Calculated properties

HSE06 predicts that tetragonal SnCeO4 in P4/mmm (m/n superlattice, m = 1, n = 1) has a V/N of 12.0 A^3/atom. PET-OMAD-S (machine-learned potential) gives tetragonal InSb in P4/nmm a V/N of 27.6 A^3/atom. Measurements on InSb (F-43m) find a volume of 33.98 Å³/atom (diffraction). LDA predicts that trigonal PdTeSe in P3m1 (m/n superlattice, m = 1, n = 1) has a V/N of 21.0 A^3/atom. r2SCAN predicts that orthorhombic AuHgCuLa in Amm2 (m/n superlattice, m = 1, n = 1) has a V/N of 22.7 A^3/atom. PBEsol gives monoclinic ordered RbSr0.5Ca0.5As0.5P0.5 in Pm (m/n superlattice, m = 2, n = 2) a V/N of 35.2 A^3/atom. SevenNet-l3i5 (machine-learned potential) gives hexagonal Fe3C in P6322 a V/N of 10.1 A^3/atom. In the lab, Fe3C (Pnma) shows a volume of 9.69 Å³/atom (280 K, diffraction). LDA predicts that hexagonal InTlSb4 in P6/mmm (m/n superlattice, m = 1, n = 1) has a V/N of 27.2 A^3/atom. PBEsol gives monoclinic ordered CaHf0.5Ti0.5Sb2 in P2/m (m/n superlattice, m = 1, n = 1) a V/N of 26.2 A^3/atom. SevenNet-0 (machine-learned potential) gives trigonal ordered Sr0.5Ca0.5AuBi in P3m1 (m/n superlattice, m = 1, n = 1) a V/N of 28.4 A^3/atom. PBEsol predicts that AlGaTe2 in P4/nmm (4 + 4 superlattice) has a V/N of 24.5 A^3/atom. PET-MAD-S 1.6 (machine-learned potential) predicts that A15 Ta3Ge in Pm-3n has a V/N of 17.0 A^3/atom. r2SCAN predicts that tetragonal ordered ZnSe0.5S0.5 in P4/mmm (m/n superlattice, m = 3, n = 3) has a V/N of 17.5 A^3/atom. WC gives tetragonal ordered Si0.5Sn0.25Ge0.25 in P-4m2 (m/n superlattice, m = 1, n = 1) a V/N of 24.1 A^3/atom. SevenNet-l3i5 (machine-learned potential) predicts that hexagonal InSc2S in P63/mmc has a V/N of 20.7 A^3/atom. HSE06+D3 predicts that monoclinic BiGaSe in C2/m has a V/N of 29.4 A^3/atom. r2SCAN gives cubic RhTa6Sb in Pm-3 (m/n superlattice, m = 1, n = 1) a V/N of 17.7 A^3/atom. HSE06+D3(BJ) gives monoclinic AuSF in C2/m a V/N of 17.8 A^3/atom. AM05 gives tetragonal ordered Sn0.5Si0.5O2 in I41/a a V/N of 9.9 A^3/atom. EAM (force field) gives Co4CuAg in P4/mmm (1 + 1 superlattice) a V/N of 12.4 A^3/atom. PBEsol predicts that monoclinic RuMnAs4 in P2/m has a V/N of 16.0 A^3/atom. PET-OMAD-S (machine-learned potential) predicts that rhombohedral Pt3Pd3Ti2 in R-3m (m/n superlattice, m = 2, n = 2) has a V/N of 14.6 A^3/atom. PBEsol+D3(BJ) gives B1 ZnO a V/N of 9.5 A^3/atom. As measured, ZnO (P63mc) has a volume of 11.90 Å³/atom (293 K, diffraction). r2SCAN gives BaMgPH in P3m1 a V/N of 21.3 A^3/atom. PBEsol gives SnGeSi6 in I-4 (3 + 3 superlattice) a V/N of 21.9 A^3/atom. HSE06 predicts that cubic Cu4RhTi in F-43m has a V/N of 12.7 A^3/atom. r2SCAN gives orthorhombic PbCuNi2 in Pmmn a V/N of 13.8 A^3/atom. r2SCAN predicts that orthorhombic InTi2Hf2 in Pmmn (m/n superlattice, m = 2, n = 2) has a V/N of 20.1 A^3/atom. PET-OMAD-S (machine-learned potential) predicts that orthorhombic SnIr2Zr in Cmcm has a V/N of 17.6 A^3/atom. r2SCAN gives rhombohedral CoOs3Sc2 in R-3m a V/N of 15.8 A^3/atom. r2SCAN gives YTiGe in P4/nmm a V/N of 21.0 A^3/atom. As measured, YTiGe (P4/nmm) has a volume of 20.85 Å³/atom (diffraction). SevenNet-l3i5 (machine-learned potential) predicts that orthorhombic RhCoLa2Sr2 in Amm2 (m/n superlattice, m = 1, n = 1) has a V/N of 32.0 A^3/atom. PET-MAD-S 1.6 (machine-learned potential) gives Y3Sc3Zn2N2 in R-3m (2 + 2 superlattice) a V/N of 19.0 A^3/atom.